Calculated properties

When AuGaPAs (space group P3m1) is calculated with HSE03, the calculated band gap is 0.00 eV. When Sn (space group Fm-3m) is calculated with r2SCAN, the calculated band gap is 0.00 eV. Measurements on Sn (Fd-3m) find a band gap of 0 eV (at an unstated temperature).